Computed values

rhombohedral ordered MgTe$_{0.8}$Se$_{0.2}$ (R3m) by HSE06+D3 → calculated lowest direct bandgap 2.45 eV, calculated band gap including spin-orbit coupling 1.30 eV, ρ 5.02 g/cc, decomposition energy (negative if stable) 25 meV per atom
rhombohedral calcium manganese oxide (CaMnO$_{3}$) (R$\bar{3}$c) by r2SCAN+U → calculated lowest direct bandgap 1.51 eV; vs measured: CaMnO3 (Pnma): band gap = 1.55 eV (onset of optical conductivity)
Cs18Br19 (P-1) by HSE06 → calculated lowest direct bandgap 2.75 eV
Mg3ZnSe4 (P-43m) by HSE06 → calculated lowest direct bandgap 3.25 eV, calculated band gap including spin-orbit coupling 3.11 eV
Rb2MgS2 (Ibam) by HSE06 → calculated lowest direct bandgap 4.06 eV
monoclinic Be$_{49}$C$_{17}$N$_{10}$ (Cm) by HSE06 → calculated lowest direct bandgap 2.91 eV
monoclinic Sn$_{3}$Ge(PO$_{4}$)$_{4}$ (P2$_{1}$) by HSE06 → calculated lowest direct bandgap 4.93 eV, calculated band gap including spin-orbit coupling 4.82 eV
monoclinic sodium gold tantalum oxide (Na$_{2}$AuTaO$_{4}$) (C2/c) by HSE06 → calculated lowest direct bandgap 3.18 eV, calculated band gap including spin-orbit coupling 2.90 eV, ρ 7.57 g/cc, decomposition energy (negative if stable) 52 meV per atom
orthorhombic calcium zirconium oxide (CaZr$_{2}$O$_{5}$) (Cmcm) by HSE06 → calculated lowest direct bandgap 5.98 eV
orthorhombic chromium zirconium oxide (CrZrO$_{5}$) (Pnma) by HSE06 → calculated lowest direct bandgap 2.87 eV
cubic Sr$_{2}$YSbO$_{6}$ (Fm$\bar{3}$m) by r2SCANh → calculated lowest direct bandgap 5.54 eV, ρ 5.63 g/cc
monoclinic GeSiS$_{3}$ (P2$_{1}$/c) by HSE06 → calculated lowest direct bandgap 2.90 eV, calculated band gap including spin-orbit coupling 2.89 eV
CsGaSe$_{2}$-mC64 (C2/c) by HSE06 → calculated lowest direct bandgap 2.98 eV, calculated band gap including spin-orbit coupling 2.91 eV
rhombohedral gadolinium copper oxide (GdCuO$_{3}$) (R$\bar{3}$c) by HSE06 → calculated lowest direct bandgap 2.38 eV, ρ 8.24 g/cc, decomposition energy (negative if stable) 126 meV per atom
monoclinic ordered W$_{0.5}$Mo$_{0.5}$O$_{3}$ (P2$_{1}$/m) by HSE06 → calculated lowest direct bandgap 3.36 eV, calculated band gap including spin-orbit coupling 2.89 eV
Li2BeSi2Te2Se4 (Fdd2) by r2SCANh → calculated lowest direct bandgap 2.99 eV, calculated band gap including spin-orbit coupling 2.72 eV, ρ 4.03 g/cc, decomposition energy (negative if stable) 30 meV per atom
monoclinic actinium niobium oxide (AcNbO$_{4}$) (P2/c) by HSE06 → calculated lowest direct bandgap 5.23 eV
tetragonal ordered Mg$_{0.5}$Hg$_{0.5}$Te (I$\bar{4}$2d) by HSE06 → calculated lowest direct bandgap 1.63 eV
Ni3TeO6 (Ia-3) by HSE06 → calculated lowest direct bandgap 3.15 eV; vs measured: Ni3TeO6 (R3): band gap = 2.6 eV (single crystal, optical transmittance)
Bi2O(SeO3)2 (P-1) by HSE06+D3 → calculated lowest direct bandgap 4.06 eV, calculated band gap including spin-orbit coupling 3.63 eV, ρ 6.81 g/cc, decomposition energy (negative if stable) 31 meV per atom
Li2Sn2Te3 (R-3m) by r2SCAN → calculated lowest direct bandgap 0.87 eV
orthorhombic K$_{2}$ZnH$_{2}$Te (Pmmn) by r2SCAN+rVV10 → calculated lowest direct bandgap 3.12 eV
trigonal CoSc$_{2}$AsI$_{2}$ (P3m1) by HSE06 → calculated lowest direct bandgap 1.54 eV, calculated band gap including spin-orbit coupling 1.23 eV
monoclinic GaGeO$_{2}$(AsO$_{4}$) (C2) by r2SCAN+rVV10 → calculated lowest direct bandgap 3.73 eV